First-principles data

According to DFT (PBE), ZrSi (space group Cmmm) (remark: without LO-TO splitting) has a highest Γ-point phonon frequency of 318 cm^-1.
At the DFT (PBEsol) level, B-Nb2O5 shows a volume of 12.0 A^3/atom. When it is measured, the volume is 11.91 Å³/atom (diffraction).
According to r2SCAN meta-GGA, Ga6AlN7 (space group C2/m) ((100)-plane biaxial strain: +1%) has an E_strained − E_unstrained of 2.375 meV/atom and a mean in-plane stress (negative in compression) of 4.024 GPa.
According to DFT (PBEsol), HgMgSe2 (space group P3m1) has a volume of 27.6 A^3/atom.
At the DFT-LDA level, zinc-blende InSb (space group F-43m) shows a volume of 33.5 A^3/atom. In experiments on InSb (F-43m), the volume is 33.98 Å³/atom (diffraction).
According to MACE-MPA-0 (machine-learned potential), Mn3CuN (space group P-4m2) (remark: doubtful) has a heat of formation of -0.17 eV atom⁻¹.
According to DFT-LDA, InAlS3 (space group R32) has a reciprocal of the direction-averaged inverse hole effective mass of 0.639 mₑ.
At the DFT (PBEsol) level, YP (space group Fm-3m) shows a density of states within about 0.2 eV of the Fermi energy of 0.116 states/eV per atom, a shear modulus (VRH average) of 61.75 GPa, an E_VRH of 151.2 GPa, an elastic stiffness constant C11 of 220.8 GPa, an elastic stiffness constant C12 of 26.99 GPa and an elastic stiffness constant C44 of 45.30 GPa.
According to DFT-LDA, MnPt5Ni6 (space group P4/mmm) has a magnetization M of 0.68 μB per atom.
At the r2SCAN meta-GGA level, Ta2CS (space group R-3m) ((10-10)-plane biaxial strain: -2.4%) shows a volume of 13.4 A^3/atom.
According to DFT (PBEsol), Fe2Co2Ni (space group I4mm) ([110]–[001] shear strain: +2.4%) has a magnetization M of 1.83 μB per atom.
According to DFT (PBE), Cd5Zn3Te8 (space group Cm) has a reciprocal of the direction-averaged inverse hole effective mass of 0.157 mₑ.
According to GW (G₀W₀@LDA), cubic SrTiO3 (space group Pm-3m) (+2% biaxial strain in the (111) plane) has a calculated VBM–CBM gap of 3.05 eV. Measurements on unstrained SrTiO3 (perovskite, Pm-3m) find a band gap of 3.3 eV.
According to rigid-ion Morse (force field), BCT-ZnO (remark: doubtful: it includes the strain energy of another functional's geometry) has an energy relative to wurtzite of 29.86 meV/atom.
According to MS2, ScInN2 (space group P4/mmm) (+1.5% uniaxial deformation along [001]) (remark: without LO-TO splitting) has a highest Γ-point phonon frequency of 495 cm^-1.
According to r2SCAN meta-GGA, Sc3GaN4 (space group C2/c) has a heat of formation of -1.65 eV atom⁻¹.
At the SevenNet-l3i5 (machine-learned potential) level, NaAl2NbO6 (space group P4mm) shows a heat of formation of -2.30 eV atom⁻¹.
According to rev-vdW-DF2, MoO3 (space group Cmcm) (+2.4% uniaxial strain along [001]) has a longest Mo–neighbour distance in the first coordination sphere of 1.679 angstrom and an average Poisson strain of -1.131 %.
According to HSE06@PBE, BiAlO3 (space group P63/mmc) (on the lattice of LuAlO3) has a calculated VBM–CBM gap of 2.32 eV.
At the GFN1-xTB (tight binding) level, MoW3S8 (space group R3m) ((0001)-plane biaxial strain: -2.25%) shows an E_strained − E_unstrained of 12.79 meV/atom and a mean in-plane stress (negative in compression) of -5.567 GPa.
At the DFT (PBEsol) level, SnZnSe2 (space group P3m1) shows a reciprocal of the direction-averaged inverse hole effective mass of 0.367 mₑ.
At the DFT (PBE) level, Sc3V3Tl2C2 (space group P-4m2) (+1% (110) biaxial strain, out-of-plane dimension fixed) shows a density of states within about 0.2 eV of the Fermi energy of 0.567 states/eV per atom, a spin polarisation near the Fermi level of -0.72 %, a maximum spin magnetic moment on a single atom of 1.117 μ_B, an E_strained − E_unstrained of 2.698 meV/atom and a mean in-plane stress (negative in compression) of 2.788 GPa.
According to revPBE, TaMoSe4 (space group P-6m2) ((0001)-plane biaxial strain: +3%) has a density of states within about 0.2 eV of the Fermi energy of 0.429 states/eV per atom.
According to DFT (PBE), TaMoIn6 (space group P4/mmm) has a maximum spin magnetic moment on a single atom of 0.960 μ_B.
According to DFT (PBE), a two-dimensional (2D) nanosheet of MoReSe4 (uniaxial strain of +2.25% parallel to the shortest primitive vector) has a density of states within about 0.2 eV of the Fermi energy of 0.567 states/eV per atom, an E_strained − E_unstrained of 3.653 meV/atom and a uniaxial stress (tension positive) of 1.542 N/m.
At the SevenNet-l3i5 (machine-learned potential) level, Mg4ZrGeO8 (space group C2/m) shows a bulk modulus B0 of 133 GPa.
According to DFT (PBEsol), zinc-blende MgTe has a νH of 0.356, a polycrystalline longitudinal elastic wave velocity vl of 3.708 km/s, a S-wave velocity of the polycrystalline material of 1.752 km/s and a Debye temperature from elastic constants of 182.3 K.
At the rSCAN level, CdAl4O7 (space group C2/c) (+2.4% axial strain along [100] at fixed cross-section) shows an E_strained − E_unstrained of 3.811 meV/atom and a uniaxial stress (+ tensile, − compressive) of 4.793 GPa.
At the MACE-MPA-0 (machine-learned potential) level, Al4P3As (space group Cm) (-1.2% uniaxial deformation along [010]) shows an E_strained − E_unstrained of 1.122 meV/atom and a uniaxial stress (+ tensile, − compressive) of -1.409 GPa.
At the DFT (PBE) level, Na4SnS4 (space group P-421c) (+2% axial strain along [110] at fixed cross-section) shows an average electron effective mass of 0.32 mₑ.
According to MACE-MPA-0 (machine-learned potential), a two-dimensional (2D) nanosheet of PdTe2 has a min. optical phonon freq. at Γ (imag. as negative) of 46.91 cm^-1.
At the r2SCAN meta-GGA level, Ba2SrZr3O9 (space group Pmm2) shows a heat of formation of -3.58 eV atom⁻¹.